How well do first-principles methods describe zinc-blende MgTe?

### Band gap
| source | value | notes |
|---|---|---|
| GW (G₀W₀@r2SCAN) | 4.02 eV | calculated |
| r2SCAN+rVV10 | 3.10 eV | calculated |
| DFT (LDA) | 2.38 eV | calculated |
| DFT (PBEsol) | 2.35 eV | calculated |
| PBE0 | 3.80 eV | calculated |
| QSGW | 4.34 eV | calculated |
| r2SCAN-L | 2.91 eV | calculated |
| hybrid DFT (HSE06) | 3.26 eV | calculated |
| AM05 | 2.42 eV | calculated |
| GW (G₀W₀@HSE06) | 4.10 eV | calculated |
| SCAN | 3.03 eV | calculated |
| GW (G₀W₀@PBE) | 3.58 eV | calculated |
| GW (G₀W₀@PBEsol) | 3.59 eV | calculated |
| GW (G₀W₀@LDA) | 3.59 eV | calculated |
| measured | 3.5 eV | quoted in the Experimental column of Table 1 |
| measured | 3.6 eV | - |
| measured | 3.67 eV | 2 K |
| measured | 3.4 eV | zincblende, direct, low temperature |

### Lattice constant a
| source | value | notes |
|---|---|---|
| HSE06+D3 | 6.42 Å | calculated |
| DFT (r2SCAN) | 6.462 Å | calculated |
| DFT (LDA) | 6.382 Å | calculated |
| DFT (PBE) | 6.508 Å | calculated |
| hybrid DFT (HSE06) | 6.463 Å | calculated |
| DFT (PBEsol) | 6.44 Å | calculated |
| measured | 6.42 Å | zincblende |